DFT results

Formula  Symmetry  System  Theory  Remark  Atomic volume [Å³/atom]  measured
scandium orthoniobate  P-4m2  -  PET-OMat-S (machine-learned potential)  -  11.0  -
NaRbHI  P4mm  +2% uniaxial strain along [001]  PBE+D3  -  34.2  -
Cs2ZrPAs  Immm  -  SevenNet-l3i5 (machine-learned potential)  doubtful: it relaxed to a cell whose proportions differ from the given one's by over 8%  44.2  -
ordered Ge0.2Si0.8C  I-4  -  DFT-PBEsol  -  10.7  -
chalcopyrite-type zinc silicon diphosphide  -  -  PET-OMAD-S (machine-learned potential)  -  18.7  -
B8 baria  -  +1% biaxial strain in the (0001) plane  MACE-MPA-0 (machine-learned potential)  -  22.0  -
Zr2Sn2CGe3  R3m  -  DFT (LDA)  -  23.4  -
ordered W0.5Mo0.5Se3  Pmma  -  optB88-vdW  -  34.1  -
ordered In0.5Al0.5N  Pmc21  -  DFT (LDA)  -  12.5  -
mercury zinc tin phosphide (HgZn2Sn3P6)  P-4m2  -1% biaxial strain in the (110) plane  PET-MAD-S 1.6 (machine-learned potential)  -  23.3  -
hexagonal gallium mononitride  -  +0.75% biaxial strain in the (0001) plane  r²SCAN+D3(BJ)-ATM  -  11.4  unstrained GaN (P63mc): volume = 11.52 Å³/atom (diffraction)
CdNi2O4  Fd-3m  -0.75% biaxial strain in the (110) plane  DFT-PBEsol  -  10.7  -
carborundum  Imm2  -  rev-vdW-DF2  -  12.8  SiC (R3m): volume = 10.36 Å³/atom (diffraction)
Ti5NbC2N2  C2  -2% biaxial strain in the (001) plane  GFN1-xTB (tight binding)  -  10.4  -
trigonal barium silicide  -  -1.5% biaxial strain in the (0001) plane  PET-MAD-S 1.6 (machine-learned potential)  -  25.0  unstrained BaSi2 (P-3m1): volume = 25.20 Å³/atom (diffraction)
hafnium zirconium nitride (HfZrN)  Pm  -  PET-OMat-S (machine-learned potential)  -  15.8  -
LiAsF6  R-3  -1.6% biaxial strain in the (0001) plane  DFT-r2SCAN  doubtful: two programs disagree under PBEsol  11.0  -
WTeO6  P4/mbm  -  PET-OMAD-S (machine-learned potential)  -  13.7  -
In-Cu compound In2Cu  Fm-3m  -0.8% uniaxial strain along [001]  DFT-PBEsol  -  20.4  -
titanium niobium tantalum carbide (Ti2NbTa2C5)  R3m  -2% uniaxial strain along [0001]  MACE-MPA-0 (machine-learned potential)  -  10.7  -
lanthanum lead tantalum oxide (LaPb2TaO6)  R-3  R-3 order with 73% unlike pairs  DFT-PBE  -  15.9  -
cubic perovskite VSrO3  -  at 12 GPa  DFT-PBE  -  10.9  VSrO3 (Pm-3m) at ambient pressure: volume = 11.32 Å³/atom (diffraction)
rutile hafnium dioxide  P42/mnm  -  DFT-PBE  -  12.7  HfO2 (P21/c): volume = 11.53 Å³/atom (diffraction)
AlGaNP  P3m1  -2% biaxial strain in the (0001) plane  DFT-PBE  -  15.3  -